First-principles data

LiBiHfTiO6 [F-43m] (at 9 GPa) was studied in DFT (LDA), where its theoretical band gap equals 1.4 eV.
Within DFT-HSE06, TiVO<sub>4</sub> [I-4m2, #119] (uniaxial strain ε = +2.4% along [001]) is found to have a theoretical band gap of 0.0 eV.
Within r2SCAN+rVV10, NbBr4 [C2/m] (+4.5% biaxial strain in the (100) plane) is found to have a theoretical band gap of 1.0 eV.
Experiment gives MgZn3O4 (alloy, P63mc) a band gap of 3.83 eV (film, optical absorption). Within HSE06+D3(BJ), MgZn<sub>3</sub>O<sub>4</sub> [Cm, #8] (uniaxial strain ε = +3% along [001]) is found to have a theoretical band gap of 2.9 eV.
Ni<sub>2</sub>Ga<sub>3</sub> [P-3m1, #164] was studied in DFT-PBE, where its theoretical band gap equals 0.0 eV.
Within DFT (LDA), Cd<sub>2</sub>SSe [P-4m2, #115] is found to have a theoretical band gap of 0.5 eV.
YAlPAs [Pmm2, #25] (under 1 GPa) was studied in PBE+rVV10L, where its theoretical band gap equals 0.5 eV.
Within HSE06@PBE, elpasolite Cs2NaLaCl6 [Fm-3m] is found to have a theoretical band gap of 6.7 eV.